[PBEsol] HfSn3Se8, sheet, +1% biaxial strain in its plane (remark: doubtful): DOS within ~0.2 eV of EF = 0.086 states/eV per atom
[rev-vdW-DF2] TaPtS4 [C2/m]: DOS within ~0.2 eV of EF = 0.548 states/eV per atom
[revPBE] trigonal Ga2InAsSb2 [P3m1]: DOS within ~0.2 eV of EF = 0.074 states/eV per atom
[SCAN] LuCuSn [P63mc]: DOS within ~0.2 eV of EF = 0.137 states/eV per atom
[PBEsol] NbW2S6, 2D form, +1.2% uniaxial strain along the shortest lattice vector: DOS within ~0.2 eV of EF = 0.327 states/eV per atom
[PBE] trigonal Tl2CO [P3m1], constrained to the In2CO lattice: DOS within ~0.2 eV of EF = 0.195 states/eV per atom, average band velocity magnitude at EF = 5.168 10⁵ m/s
[LDA] monoclinic HfNbSe4 [P2/m], P = 4 GPa: DOS within ~0.2 eV of EF = 0.427 states/eV per atom
[WC] tetragonal Sr2TiNbO6 [P4/mmm], (110) plane strained biaxially by +1.6%, remaining dimensions unchanged: DOS within ~0.2 eV of EF = 0.218 states/eV per atom, strain energy = 8.586 meV atom⁻¹, average in-plane stress (σxx + σyy)/2 (tensile > 0) = 6.601 GPa
[PW91] orthorhombic Ti4CN3 [Pmmm]: DOS within ~0.2 eV of EF = 0.393 states/eV per atom
[PBEsol] rhombohedral BiAlPAs [R3m], constrained to the InAlPAs lattice: DOS within ~0.2 eV of EF = 0.311 states/eV per atom
[PBEsol] rock-salt HfC [Fm-3m]: DOS within ~0.2 eV of EF = 0.144 states/eV per atom, Hill shear modulus = 192.2 GPa, E_Hill = 461.1 GPa, stiffness matrix element C11 = 556.0 GPa, stiffness matrix element C12 = 105.4 GPa, stiffness matrix element C44 = 172.8 GPa [lab value: shear modulus 179 GPa (rock salt), Young's modulus 480 GPa (ceramic), C11 500 GPa (B1 NaCl, 298 K), C12 114 GPa (B1 NaCl, 298 K), C44 180 GPa]
[LAK] ZrTaSnSe6 [P3m1]: DOS within ~0.2 eV of EF = 0.292 states/eV per atom